{"formula": "montroydite (HgO)", "xc": "DFT-HSE06", "computed band gap [eV]": 2.9, "measured": "band gap 1.9 eV (montroydite)"}
{"formula": "Bi2NiMn2", "sg": "P-4m2", "xc": "DFT-r2SCAN", "site magnetic moment (max.) [μ_B]": 4.04, "μ0M [T]": 0.90, "absolute spin polarisation at the Fermi level [%]": 41, "energy of the lowest non-ferromagnetic order relative to the ferromagnetic state [meV per magnetic atom]": 75.7}
{"formula": "BeMn2Li3P3", "sg": "Imm2", "xc": "r2SCAN+rVV10", "mean atomic volume [Å³ per atom]": 15}
{"formula": "Ir4MgCaB4", "sg": "F222", "xc": "DFT-r2SCAN", "bulk modulus [GPa]": 190}
{"formula": "Fe2LiAs2", "sg": "P21", "xc": "DFT-r2SCAN", "formation enthalpy [eV atom⁻¹]": -0.2}
{"formula": "Cs2SiP2", "sg": "Ibam", "xc": "r2SCAN+rVV10", "mean atomic volume [Å³ per atom]": 32, "measured": "volume 32.66 Å³/atom (diffraction)"}
{"formula": "Pb2AlO6As", "sg": "Pmn21", "xc": "DFT-r2SCAN", "D_calc [g cm⁻³]": 6.20, "energy above the convex hull of competing phases [meV/atom]": 80, "cohesive energy Ec [eV atom⁻¹]": 4.73}
{"formula": "PtSbF8", "sg": "P-1", "xc": "DFT-r2SCAN", "formation enthalpy [eV atom⁻¹]": -1.9}
{"formula": "BaBiF6", "sg": "C2", "xc": "r2SCAN+rVV10", "computed band gap [eV]": 1.4}
{"formula": "Al3Ni4Fe", "sg": "Im-3m", "xc": "DFT-PBE", "site magnetic moment (max.) [μ_B]": 2.60, "μ0M [T]": 0.00, "absolute spin polarisation at the Fermi level [%]": 0.0, "energy of the lowest non-ferromagnetic order relative to the ferromagnetic state [meV per magnetic atom]": -98}
{"formula": "ThYAsTe2", "sg": "R3m", "xc": "r2SCAN+rVV10", "mean atomic volume [Å³ per atom]": 33}
{"formula": "Rh4Mn3LaO12", "sg": "Im-3", "xc": "DFT-PBE", "site magnetic moment (max.) [μ_B]": 3.13, "μ0M [T]": 0.00, "energy of the lowest non-ferromagnetic order relative to the ferromagnetic state [meV per magnetic atom]": -24}